DFT results

PBEsol predicts that tetragonal In₂GaNAs₂ (I-4m2) has a volume of 21.6 Å³/atom.
HSE06 predicts that hexagonal FrMnBr₃ (P6₃/mmc) (remark: not the ground state) has a volume of 35.5 Å³/atom.
LDA gives cubic TaRuCoZn (F-43m) a formation energy of -0.31 eV/atom.
r²SCAN predicts that rhombohedral ordered Ba₀.₅Ca₀.₅S (R-3m) (in the SrCaS₂ lattice) has a mean distance to the nearest neighbour of 2.882 Å and a mean distance from the Ba site to its 6 nearest neighbours of 3.056 Å.
SevenNet-0 (machine-learned potential) predicts that monoclinic Ta₂NbRu₆Pt₃ (C2/m) (at 6 GPa) has a lowest optical phonon at the zone centre (negative if imaginary) of 59.22 cm⁻¹.
HSE06+D3(BJ) gives monoclinic ScSb₃Se₄S₂ (Pm) a hole mass (harmonic mean over directions) of 0.228 m_e and a highest zone-centre vibration of the computed cell of 299.3 cm⁻¹.
vdW-DF predicts that monoclinic RbTlPdF₃Br (Pm) (biaxially strained by -2% in the (001) plane) has an energy relative to the unstrained cell of 2.579 meV/atom and a mean in-plane stress, positive in tension of -0.856 GPa.
r2SCAN+D3(BJ) predicts that trigonal ordered PtS₁.₅Te₀.₅ (P3m1) (biaxially strained by +1.5% in the (0001) plane) has a strain normal to the (0001) plane of -3.412 %.
PBEsol gives orthorhombic Ca₃CdO₄ (Pmmm) a volume of 13.3 Å³/atom.
optB88-vdW predicts that tetragonal Pd₂Au₂Zn (I4/mmm) has a formation energy of -0.30 eV/atom.
r2SCAN+D3(BJ) predicts that Ga2O3 (Ia-3) has a lowest optical phonon at the zone centre (negative if imaginary) of 146.2 cm⁻¹, a mean electronic relative permittivity of 3.901, a long-wavelength refractive index (mean over directions) of 1.975 and a birefringence (extraordinary less ordinary index) of 0.000. When Ga2O3 (β, C2/m) is measured, the electronic permittivity is 3.6 and the refractive index is 1.95 (at 589 nm).
rSCAN gives MnRhPtGa (F-43m) a density of states within about 0.2 eV of the Fermi level of 0.300 states/eV per atom, a mean Fermi velocity of 6.615 10⁵ m/s, a spin polarisation near the Fermi level of 34.59 % and a largest spin moment on one atom of 3.963 μB.
PBEsol gives cubic RhLiCu₄ (F-43m) a density of states within about 0.2 eV of the Fermi level of 0.380 states/eV per atom, a shear modulus (Hill average) of 65.52 GPa, a Young's modulus (Hill average) of 170.0 GPa, an elastic constant C11 of 210.2 GPa, an elastic constant C12 of 104.9 GPa and an elastic constant C44 of 75.81 GPa.
r²SCAN gives GaSi3C3N (Pm) a lattice constant a of 5.073 Å, a lattice constant b of 3.093 Å, a lattice constant c of 5.366 Å, a density of 4.025 g/cm³, a mean distance to the nearest neighbour of 1.860 Å and a β of the conventional cell of 90.25 °.
PBEsol gives cubic ZrRhCo₄ (F-43m) a lowest optical phonon at the zone centre (negative if imaginary) of 136.3 cm⁻¹.
rev-vdW-DF2 predicts that orthorhombic Al₃B₂As₅ (Imm2) ((100) in-plane biaxial strain of +3%, no out-of-plane cell relaxation) has a calculated smallest direct gap of 0.799 eV.
PBEsol gives Al2Ga3Sb2As3 (Cm) a formation energy of -0.25 eV/atom.
r²SCAN gives rhombohedral Ba₃Y₄O₉ (R3) a lattice constant a of 6.096 Å, a lattice constant c of 25.44 Å, a density of 5.546 g/cm³, a mean distance to the nearest neighbour of 2.311 Å and a mean distance from Y to its 6 nearest neighbours of 2.286 Å. In the lab, it shows a = 6.11, c = 25.187 Å (293 K, X-ray and neutron powder diffraction).
SevenNet-l3i5 (machine-learned potential) gives hexagonal NbNi₆Si (P-6m2) a lowest optical phonon at the zone centre (negative if imaginary) of 69.21 cm⁻¹.
mBJ gives monoclinic GaAlNAs (Cc) (remark: doubtful) a hole mass (harmonic mean over directions) of 1.528 m_e.
SevenNet-l3i5 (machine-learned potential) gives cubic Sc₃GaO (Pm-3m) a lowest optical phonon at the zone centre (negative if imaginary) of 137.8 cm⁻¹.
PBEsol+D3(BJ) predicts that tetragonal AuCu₂SbS₄ (I-42m) has a density of states within about 0.2 eV of the Fermi level of 0.150 states/eV per atom.
SevenNet-l3i5 (machine-learned potential) predicts that tetragonal GdMnFeSi₂ (I-4m2) has a volume of 15.6 Å³/atom.
PBEsol predicts that trigonal Sr₃OSe₂ (P-3m1) (in the Sr₃OS₂ lattice) has a calculated band gap of 1.69 eV.
r²SCAN predicts that orthorhombic RbHS (Cmcm) (under a pressure of 3 GPa, initially in the Ama2 phase) has a density of 3.042 g/cm³, a mean distance to the nearest neighbour of 1.934 Å and a shortest distance from Rb to another atom of 3.114 Å.
HSE06 gives Au4AgSn3 (Pmm2) (+1% uniaxial strain along [001]) a density of states within about 0.2 eV of the Fermi level of 0.336 states/eV per atom, an energy relative to the unstrained cell of 0.413 meV/atom and a uniaxial stress, positive in tension of 0.530 GPa.
r²SCAN predicts that trigonal Ta₂Nb₃HfC₆ (P3m1) (in the Ta₂Nb₃VC₆ lattice) has a resistivity from phonons at 300 K (in the basal plane) of 21.92 μΩ cm, a resistivity from phonons at 300 K (along c) of 25.13 μΩ cm, an electron-phonon coupling constant λ of 0.730 and an electrons' mean free path at 300 K of 4.476 nm.
rVV10 gives MgGeZn2O4 (Pmm2) a hole mass (harmonic mean over directions) of 1.569 m_e.
HSE06 predicts that cubic NiPt₃Si₈ (Pm-3m) has a bulk modulus of 164 GPa.
WC gives tetragonal Ca₃AsIBr₂ (P4/mmm) a calculated band gap of 1.36 eV.
r²SCAN predicts that rhombohedral Sr₃TaVO₈ (R3m) has a formation energy of -3.16 eV/atom.
r2SCAN+rVV10 gives 1T-MnSe₂ (P-3m1) (biaxially strained by +1.5% in the (0001) plane) a volume of 21.1 Å³/atom. When unstrained MnSe2 (Pa-3) is measured, the volume is 22.02 Å³/atom (diffraction).